Simulation summary

formula  symmetry  system  theory  remark  maximum zone-center phonon frequency (no LO-TO splitting) [cm^-1]  experimental value
B1 Ga3 N8 Y4  P3m1  -  PET-OMat-S (machine-learned potential)  without LO-TO splitting  1195  -
Cs3 Nb1 O2 S2  Imm2  -  PET-MAD-S 1.6 (machine-learned potential)  doubtful: it relaxed to a cell whose proportions differ from the given one's by over 8%; without LO-TO splitting  837  -
Ge1 In4 Sc5  P4/mmm  -  PET-OMAD-S (machine-learned potential)  without LO-TO splitting  227  -
O8 Pb2 Ti3  C2/m  -  SevenNet-l3i5 (machine-learned potential)  without LO-TO splitting  639  -
Nb1 Ni1 Si3  Cmmm  -  PET-OMat-S (machine-learned potential)  without LO-TO splitting  532  -
Cl1 K1 O4  P4$_2$/nmc  -  PBEsol  without LO-TO splitting  1097  -
CsRhS2  R-3m  -  r2SCAN  without LO-TO splitting  319  -
Cu7 W6  R$\bar{3}$m  -  PBEsol  without LO-TO splitting  369  -
Sc4RuPd2Zn  R-3m  -  PBEsol  without LO-TO splitting  254  -
Mg4La2PtZn  Amm2  -  PET-OMAD-S (machine-learned potential)  without LO-TO splitting  254  -
Cl6 Cu1 Rb2 V1  P$\bar{3}$m1  -  MACE-MPA-0 (machine-learned potential)  without LO-TO splitting  271  -
Ag1 Al2 Au6  Fmmm  -  PET-OMat-S (machine-learned potential)  without LO-TO splitting  240  -
O2 Si1  P2$_1$/c  -  PBEsol  without LO-TO splitting  1220  O2 Si1 (rutile (stishovite), P42/mnm): highest zone-centre phonon 967 cm⁻¹ (Raman scattering)
Ba2AgCu4Sb3  P-4m2  -  PET-OMat-S (machine-learned potential)  without LO-TO splitting  163  -
B4 Cr1 Mn1 Nb4  P4/m  -  MACE-MPA-0 (machine-learned potential)  without LO-TO splitting  674  -
TiNiAl  P63/mmc  -  PET-OMat-S (machine-learned potential)  without LO-TO splitting  348  -
C10H10Br2N2  P-1  at 4 GPa  r2SCAN+D3(BJ)  doubtful: the cell isn't fully relaxed; without LO-TO splitting  3269  -
C9H3Br2NO2S  C2/c  -  rVV10  without LO-TO splitting  3189  -
C$_5$H$_5$N$_3$O  P$\bar{1}$  at a pressure of 4 GPa  rVV10  without LO-TO splitting  3445  -
Fe1 Ni2 Pt3  Cmmm  -  EAM (force field)  without LO-TO splitting  242  -
Cs2 I6 Po1  Fm$\bar{3}$m  -  r2SCAN  without LO-TO splitting  137  -
Ni3Zn2PtCu9  Cm  -  PET-OMat-S (machine-learned potential)  without LO-TO splitting  258  -
Ag2 Cd1 Ge1 Se2 Te2  Fmm2  -  SevenNet-0 (machine-learned potential)  without LO-TO splitting  221  -
Mn2CoNi4  Imm2  -  MACE-MPA-0 (machine-learned potential)  without LO-TO splitting  235  -